DFT results

compound & symmetry & case & theory & remark & result & experiment \\
\hline
O3-NaCoO2 & R-3m & - & GGA-PBEsol & doubtful & average electronic part of the relative permittivity 8.168; long-wavelength refractive index n∞ averaged over polarisation directions 2.858 & - \\
AlGa2As2Sb & P1 & - & GGA-PBE & doubtful: the gap is so narrow that the bands may be inverted & harmonic average of the effective mass of holes over crystal directions 0.065 m_e & - \\
trigonal Cd2MgS3 & P3m1 & - & GGA-PBEsol & - & volume 24.0 Å3/atom & - \\
InAlO3 & P63/mmc & neutral In vacancy, 30-atom cell, from the pure elements & PET-OMat-S+D3(BJ) (machine-learned potential) & - & defect formation energy 8.48 eV & - \\
AgPS3 & C2/m & - & GGA-PBE & - & volume 25.2 Å3/atom & volume 21.13 Å³/atom (diffraction) \\
hexagonal hafnium nitride (HfN) & P63/mmc & (10-10) facet, 8.2 Å film & GGA-PBE & - & specific surface energy 2.03 J m⁻² & - \\
WNb3S7Se & P3m1 & neutral W-on-Nb antisite (site 3 of 3), 36-atom cell, from the pure elements & PET-OMAD-S (machine-learned potential) & doubtful: it includes the strain energy of another functional's geometry & defect formation energy 0.57 eV & - \\
monoclinic ordered W0.5Mo0.5 & P21/m & (001) facet, 15.6 Å film & GGA-PBE & - & specific surface energy 2.98 J m⁻² & - \\
tetragonal Al4CuTi & I-4m2 & Va_{Cu}×, 24-atom cell, from the pure elements & GGA-PBEsol & doubtful: it includes the strain energy of another functional's geometry & defect formation energy 1.15 eV & - \\
C54 titanium disilicide & - & (010) facet, 4.1 Å film & GGA-PBEsol & - & electron work function 4.45 eV & TiSi2 (Fddd): work function 4 eV (approximate mid-value of reported values) \\
IrCu2 & P-3m1 & under -1.5% of biaxial strain in the (0001) plane ({111} on the underlying cubic axes) & GGA-PBE & - & unit cell dimension a 2.623 Å; c 6.457 Å & - \\
tetragonal CSi2Sn & I-42d & - & GGA-PBEsol & - & formation energy 0.29 eV atom⁻¹ & - \\
GeSiP2 & Cm & sheet, 3 layers & HSE06@PBE & doubtful & conduction band minimum below the vacuum level 4.05 eV & - \\
monoclinic Cs2HfS3 & P21/m & - & GGA-PBEsol & - & unit cell dimension a 8.266 Å; b-axis lattice constant 3.856 Å; c 10.81 Å; crystallographic density Dx 5.248 g/cm³; ⟨dNN⟩ 2.761 Å; conventional unit cell angle β 97.09 ° & - \\
rhombohedral Hg2Li4NiSn & R3m & - & WC & - & DOS within ~0.4 eV of EF 0.357 states/eV per atom & - \\
trigonal Al4As3Bi & P3m1 & Va_{Al}× (site 3 of 4), 32-atom cell, from the pure elements & MACE-MPA-0 (machine-learned potential) & - & defect formation energy 1.48 eV & - \\